DFT results

crystal	symmetry	system	functional	volume [Å³/atom]	experiment
fcc LaH3	-	-	DFT-PBEsol	10	-
rutile IrO2	-	at 3 gigapascals	DFT (LDA)	10	IrO2 (P42/mnm) at ambient pressure: volume 10.68 Å³/atom (diffraction)
hcp Zn	P6_3/mmc, no. 194	-	DFT-PBEsol	14	volume 15.21 Å³/atom (diffraction)
B3 AlAs	-	-	GFN1-xTB (tight binding)	22	volume 22.67 Å³/atom (diffraction)
Mo2NbTa	P2/m, no. 10	-	DFT-r2SCAN	17	-
AlBNAs	R3m, no. 160	-	DFT-PBEsol	12	-
α-MoB2	-	-	DFT-PBEsol	9	volume 8.27 Å³/atom (diffraction)
rocksalt SrS	-	at 2 gigapascals	DFT-PBE	27	SrS (Fm-3m) at ambient pressure: volume 27.27 Å³/atom (diffraction)
zincblende GaP	-	at 8 gigapascals	DFT-PBEsol	19	GaP (F-43m) at ambient pressure: volume 20.24 Å³/atom (diffraction)
half-Heusler SnAuSc	F-43m, no. 216	-	DFT-PBEsol	22	volume 22.04 Å³/atom (diffraction)
TiTaCu2	Pmmm	-	DFT-PBEsol	14	-
B2PSb	R3m, no. 160	(0001)-plane biaxial strain: +3%	DFT-PBEsol	15	-
CsBr2F	P4/mmm, no. 123	(001)-plane biaxial strain: +2%	AM05	35	-
Mo2WTa	Fm-3m, no. 225	-	DFT-r2SCAN	16	-
ZB InP	-	under uniaxial strain of +2.4% in the [111] direction	DFT-PBE	27	unstrained InP (F-43m): volume 25.27 Å³/atom (diffraction)
ZrSiC2	P3m1, no. 156	-	TPSS	13	-